Computed values

crystal, space group, system, method, remark, result, expt.
ZrO2, P42/nmc, -, rigid-ion Morse (force field), doubtful: this method may have relaxed the cell to another structure than the given one; without LO-TO splitting, highest Γ-point phonon frequency 714 1/cm, "highest zone-centre phonon = 648 cm⁻¹ (tetragonal, powder, Raman spectroscopy)"
scandium niobium selenide (ScNbSe₆), -, "free-standing 2D crystal, fixed LuNbSe₆ cell", r2SCAN meta-GGA, -, N(E) within ~0.2 eV of E_F 0.239 states/eV per atom, -
Pb₂Si₄C₃Ge₃, "P3m1, No. 156", fixed Sn₂Si₄C₃Ge₃ cell, DFT (PBEsol), -, mean nearest-neighbour distance 2.134 Å; d_avg (Pb site to first-shell neighbours) 2.245 Å, -
indium aluminum nitride (InAl₂N₃), "Immm, No. 71", -, DFT-LDA, doubtful, reciprocal of the direction-averaged inverse hole effective mass 0.682 m0, -
HfSnSe₂Te₂, "P2/m, No. 10", -, rVV10, -, E_f -0.6 eV per atom, -
Pb₂SSe, "P4/mmm, No. 123", "(110) biaxial strain, ε = +2.4%", DFT-LDA, -, average volume per atom 27 Å^3/atom, -
IrCo3GeSi3, R3, -, SevenNet-0 (machine-learned potential), without LO-TO splitting, highest Γ-point phonon frequency 366 1/cm, -
4H-CdTe, -, -, DFT (PBEsol), -, lowest optical-branch frequency at the BZ center (negative for an imaginary mode) 23.14 1/cm, -
NiCuAl3, P3m1, -, DFT (PBE), -, N(E) within ~0.2 eV of E_F 0.203 states/eV per atom, -
TlSe-type InGaSe₂, -, -, r2SCAN meta-GGA, -, average volume per atom 26 Å^3/atom, -
Ca2LaCP, P4mm, -, DFT (PBEsol), -, N(E) within ~0.2 eV of E_F 0.113 states/eV per atom, -
barium tin titanium oxide (Ba₂SnTiO₆), "Fm-3m, No. 225", -, rigid-ion Morse (force field), -, lowest optical-branch frequency at the BZ center (negative for an imaginary mode) 125.4 1/cm, -
wurtzite AlN, P63mc, +1% uniaxial strain along [0001], GLLB-SC, -, calculated bandgap 6.3 eV, "unstrained AlN (wurtzite, P63mc): band gap = 6.0 eV (300 K)"
chromium manganese oxide (CrMn₃O₆), "R3, No. 146", -, DFT (PBE), -, average volume per atom 10 Å^3/atom, -
sodium silver sulfide (Na₃AgS₂), "Ibam, No. 72", "(001) biaxial strain, ε = +1%", SevenNet-l3i5 (machine-learned potential), -, average volume per atom 24 Å^3/atom, unstrained Na3AgS2 (Ibam): volume = 23.06 Å³/atom (diffraction)
delta-TaN, -, -, DFT (PBE), without LO-TO splitting, highest Γ-point phonon frequency 380 1/cm, -
intermetallic AuCuSn₂, "Pnnm, No. 58", -, MACE-MPA-0 (machine-learned potential), -, E_f -0.1 eV per atom, -
PbZnS2, P63mc, -, r2SCAN+rVV10, -, reciprocal of the direction-averaged inverse hole effective mass 0.617 m0, -
Cd₂SSe, "P3m1, No. 156", -, r2SCAN meta-GGA, -, lowest optical-branch frequency at the BZ center (negative for an imaginary mode) 37.78 1/cm, -
TiGe3O8, C2/m, +1% biaxial strain in the (010) plane, r2SCAN+rVV10, -, reciprocal of the direction-averaged inverse hole effective mass 1.485 m0, -
Pb₆SSe₂Te₃, "C2/m, No. 12", "(001) biaxial strain, ε = +3.6%", DFT (PBEsol), -, cell length a 7.917 Å; b-axis lattice constant 13.71 Å; c-axis lattice parameter 7.396 Å; calculated density 8.041 g/cc; mean nearest-neighbour distance 3.088 Å; shortest Se nearest-neighbour distance 3.093 Å, -
intermetallic Fe₉CoPd₂, "P4/mmm, No. 123", "(001) biaxial strain, ε = +1.5%", DFT-LDA, -, N(E) within ~0.4 eV of E_F 1.035 states/eV per atom; near-E_F spin polarization -33.93 %; largest local magnetic moment (spin contribution) 2.716 Bohr magnetons, -
Ti₂N₂O, "Cmc2₁, No. 36", applied [100]–[001] shear of +1.2%, DFT-LDA, doubtful, reciprocal of the direction-averaged inverse hole effective mass 1.719 m0, -
BN, "Fmm2, No. 42", -, r2SCAN+rVV10, -, calculated smallest direct gap 5.178 eV, "BN (hexagonal layered, P63/mmc): smallest direct gap = 6.36 eV (film, 300 K, photocurrent excitation spectroscopy)"
Hg₂SeTe, "P3m1, No. 156", -, DFT (PBEsol), -, average volume per atom 31 Å^3/atom, -
zinc sulfide (ZnS), "P6₃/mmc, No. 194", -, DFT (PBEsol), -, ΔE relative to P3m1 289.1 meV/atom, -
Ru2NbVN4, Cm, +2.4% biaxial strain in the (001) plane, DFT (PBE), -, distance from Ru to its farthest first-shell neighbor 2.417 Å; out-of-plane strain ε_⊥ for the (001) orientation -2.102 %, -
calcite-type CdCO₃, -, -, RPBE, -, average volume per atom 12 Å^3/atom, volume = 11.39 Å³/atom (diffraction)
yttrium scandium gallium nitride (YScGaN₃), "P3m1, No. 156", fixed YScInN₃ cell, AM05, -, calculated bandgap 1.0 eV, -
BaSrHfSnO₆, "P4₂/mmc, No. 131", "(001) biaxial strain, ε = -1.5%", DFT (PBEsol), -, average volume per atom 14 Å^3/atom, -
magnesium chromium oxide (MgCr₄O₈), "F-43m, No. 216", "+1% (001) biaxial strain, out-of-plane dimension fixed", DFT (PBE), -, calculated bandgap 0.0 eV, -
β-Sn₃N₄, -, -, DFT (PBEsol), without LO-TO splitting, highest Γ-point phonon frequency 759 1/cm, -